{"formula": "CaBi3", "sg": "Pmma", "xc": "r2SCAN", "formation energy [eV per atom]": -0.4}
{"formula": "CsMnTiSe3", "sg": "Cmcm", "xc": "r2SCAN+rVV10", "formation energy [eV per atom]": -1.3}
{"formula": "Li4Sr3Ge2N6", "sg": "C2/m", "xc": "r2SCAN", "formation energy [eV per atom]": -0.7}
{"formula": "BiGaO3", "sg": "Cm", "xc": "r2SCAN+U", "formation energy [eV per atom]": -1.6}
{"formula": "LiZrNi2H5", "sg": "P4/mmm", "xc": "PBEsol", "formation energy [eV per atom]": -0.4}
{"formula": "GaV4Se8", "sg": "R3m", "xc": "PBE", "formation energy [eV per atom]": -0.7}
{"formula": "LiB6", "sg": "Cmmm", "xc": "PBE", "formation energy [eV per atom]": -0.2}
{"formula": "MgFeO(AsO4)", "sg": "C2/c", "xc": "PBE+U", "formation energy [eV per atom]": -2.0}
{"formula": "Ca3Y7Si6", "sg": "P-62m", "xc": "r2SCAN", "formation energy [eV per atom]": -0.7}
{"formula": "Li5CdGeBi", "sg": "R3m", "xc": "HSE06", "formation energy [eV per atom]": -0.5}
{"formula": "UAl4", "sg": "Imma", "xc": "PBE", "formation energy [eV per atom]": -0.1, "experiment": "formation enthalpy = -130.5 kJ/mol (powder, 293 K, acid solution calorimetry)"}
{"formula": "MgInF3", "sg": "Pm-3m", "xc": "HSE06", "formation energy [eV per atom]": -2.8}